Benchmark for C8H12CuN18O6 (P-1)

Volume: calculated: r2SCAN+rVV10 9.51 Å³/atom | experiment: 9.85 Å³/atom (100 K, diffraction)